Simulation summary

Crystal  Space group  Case  Theory  Result  measured
GdCo4Al  P6/mmm  -  PBE+U  net magnetization 0.49 Bohr magnetons per atom  GdCo4Al (alloy, P6/mmm): saturation moment per atom 0.3333 μB (4 K, magnetisation to 9 T)
TiPdGe  P-62m  -3% biaxial strain in the (0001) plane, other dimensions held  SevenNet-0 (machine-learned potential)  strain energy Es 26.62 meV per atom; avg. in-plane stress (+ = tension) -9.591 GPa  -
Si  -  -  PBE  arithmetic mean of the Voigt and Reuss shear moduli 61.93 GPa; VRH-averaged elastic modulus E 150.8 GPa; elastic constant C11 151.7 GPa; elastic constant C12 57.43 GPa; elastic constant C44 74.36 GPa  shear modulus 64.1 GPa, Young's modulus 179 GPa (single crystal, 298 K, whisker), C11 166 GPa (diamond, single crystal, pure), C12 63.9 GPa (cubic, single crystal, 298 K), C44 80 GPa (cubic)
SnGeSc2Te5  R3m  -  rSCAN  theoretical band gap Eg 0.00 eV  -